Within revPBE+D3, NiSO4 in Cmcm (remark: D3 may have made this false; in its own antiferromagnetic order) is found to have a net spin moment of 0.00 Bohr magnetons per atom.
Within RPBE, Al5Co2 in P63/mmc is found to have a net spin moment of 0.00 Bohr magnetons per atom.
Within DFT (PBE), trimanganese tetroxide (Mn3O4) in I41/amd is found to have a spin magnetic moment of Mn of 3.75 Bohr magnetons. In the lab, it shows an ordered moment of 3.05 μB (hausmannite, for Mn, 29 K, octahedral B site).
AgBiP2Se6 in R-3 was studied in MS2, where its unit-cell edge length a equals 6.668 angstrom and its c-axis length equals 42.345 angstrom. Measurements on it find a = 6.644, c = 39.636 Å (powder X-ray diffraction).
Within vdW-DF2, Pd2ZrGa in Fm-3m is found to have a unit-cell edge length a of 6.642 angstrom. Measurements on it find a = 6.375 Å (polycrystal, powder XRD).
Within PBEsol+U, ErFeO3 in Pnma (remark: of the electrons alone, at long wavelengths, on the crystal relaxed again in that, with a U of 3.5 eV on Fe) is found to have a RI of 2.53 and a birefringence Δn of 0.0878.
perovskite europium manganite was studied in LAK, where its cell volume per atom equals 11.6 A^3/atom. In experiments on it, the volume is 11.67 Å³/atom (diffraction).
Within RPA, D024 HfPd3 in P63/mmc (using the r²SCAN-relaxed structure) is found to have a binding energy per atom relative to free atoms of 5.18 eV/atom.
half-Heusler NiSbTi was studied in BLYP, where its cell volume per atom equals 18.4 A^3/atom. In experiments on it, the volume is 16.87 Å³/atom (diffraction).
Within AM05, Bi4Pb7Se13 in C2/m is found to have a calculated band gap of 0.53 eV. When it is measured, the band gap is 0.23 eV (diffuse reflectance).
Within MS2, sodium triborate (NaB3O5) in P21/c is found to have an E_form of -2.43 eV/atom. In experiments on NaB3O5 (P21/c), the formation enthalpy is -2299.1 kJ/mol (monoclinic, 298 K).
B2CsNbO6 in Pmn21 (using the r²SCAN-relaxed structure) was studied in PBE0, where its calculated band gap equals 5.58 eV.